C3H2AgN3O3 (P21/c): theory against experiment

Volume
- calculated, r²SCAN+rVV10: 10.39 Å³/atom
- measured: 10.84 Å³/atom (123 K, diffraction)